First-principles data

* gadolinium sesquitelluride [Pnma, No. 62]: r2SCAN+rVV10 E_hull 0.0 meV/atom, cohesion energy 4.87 eV/atom, crystallographic density D_x 7.53 g cm⁻³, formation energy with SOC -1.640 eV/atom [experimental value: density 7.7 g/cm³ (orthorhombic, 298 K)]
* Ca3Sn2O7 [Cmcm, No. 63]: r2SCAN shifted to the HSE06 gap long-wavelength refractive index 1.88, ε_∞ 3.52, RI at 589 nm 1.91, optical anisotropy Δn in the long-wavelength limit 0.034, birefringence at a wavelength of 589 nm 0.035, reciprocal dispersive power 38
* TiGe2O6 [C2/c, No. 15]: r2SCAN incompressibility 95 GPa
* Hf4AgAu [P4/mmm, No. 123]: r2SCAN mean Hf Bader volume 17.9 Å^3, mean Ag Bader volume 23.3 Å^3, mean Au Bader volume 24.6 Å^3
* TlBa2PuO6 [C2/m, No. 12]: r2SCAN+U number of electrons in occupied 6s states per Tl atom 1.7, band center ε_6s − E_VBM of occupied Tl states -3.57 eV, number of electrons in occupied 6p states per Tl atom 0.7, band center ε_6p − E_VBM of occupied Tl states -3.15 eV, number of electrons in occupied 5p states per Ba atom 5.9, band center ε_5p − E_VBM of occupied Ba states -11.58 eV
* FeRh4CuIn2 [P4/mmm, No. 123]: r2SCAN real permittivity ε′ at 633 nm -1.5, imaginary permittivity ε″ at 633 nm 27
* LiInP2O7 [P21]: r2SCAN incompressibility 61 GPa
* platinum(IV) sulfide [R-3m, No. 166]: r2SCAN+rVV10 average volume per atom 22.2 A^3/atom [experimental value: PtS2 (P-3m1): volume 18.26 Å³/atom (diffraction)]
* Cu6GaO8 [Fm-3m, No. 225]: r2SCAN imaginary part of the dielectric constant due to interband transitions at 3 eV 6.3, imaginary part of the dielectric constant due to interband transitions at 5 eV 2.9
* La4RhPt3 [Pmm2]: r2SCAN interband ε_2 averaged over 800–2500 nm 18
* LaMgIr [P-62m, No. 189]: r2SCAN interband ε_2 averaged over 800–2500 nm 47
* RaPd2S4 [P21/m, No. 11]: r2SCAN calculated E_g^dir (with SOC) 1.30 eV